DFT results

K$_4$ZnAs$_2$ (potassium zinc arsenide) (space group R-3m, #166); HSE06@PBE; theoretical E$_g$ (direct): 1.455 eV
Sr$_2$CaF$_6$ (strontium calcium fluoride) (space group Immm, #71), +2.4% (001) biaxial strain; r²SCAN0; theoretical E$_g$ (direct): 10.24 eV
MgAl2S4 (space group Fd-3m); HSE; theoretical E$_g$ (direct): 3.546 eV; vs measured: MgAl2S4 (Pnma): optical gap = 4.33 eV (at 13 K, by optical absorption, on a single crystal)
zirconium titanate (space group Cm, #8), ε_[010] = -0.8%, uniaxial; GLLB-SC; theoretical E$_g$ (direct): 5.633 eV; vs measured: unstrained ZrTiO4 (alloy, Pbcn): band gap = 3.65 eV (diffuse reflectance at room temperature)
Sn$_2$GeSiO$_8$ (space group I-4, #82), -0.8% (110) biaxial strain; HSE06@PBE; theoretical E$_g$ (direct): 3.465 eV
zinc(II) oxide, applied [11-20]–[0001] shear of +3%; GW (G0W0 from PBE); theoretical E$_g$ (direct): 2.070 eV; vs measured: unstrained ZnO (wurtzite, P63mc): band gap = 3.2 eV
Zr$_3$GeO$_8$ (space group I-42m, #121), -0.8% (001) biaxial strain; DFT-LDA; theoretical E$_g$ (direct): 4.321 eV
Ga$_3$PAs$_2$ (space group I-4m2, #119); HSE; theoretical E$_g$ (direct): 1.848 eV
HfZrSe4 (space group P-3m1), +1.5% biaxial strain in the (0001) plane; HSE06@PBE; theoretical E$_g$ (direct): 1.890 eV
CdZnS$_2$ (cadmium zinc sulfide) (space group P3m1, #156); HSE06@PBE; theoretical E$_g$ (direct): 2.360 eV
tungsten diselenide, two-dimensional structure; WC; theoretical E$_g$ (direct): 1.693 eV
CrO3 (space group Ama2), +1.6% biaxial strain in the (010) plane; r²SCANh; theoretical E$_g$ (direct): 3.017 eV; vs measured: unstrained CrO3 (Ama2): optical gap = 2.0 eV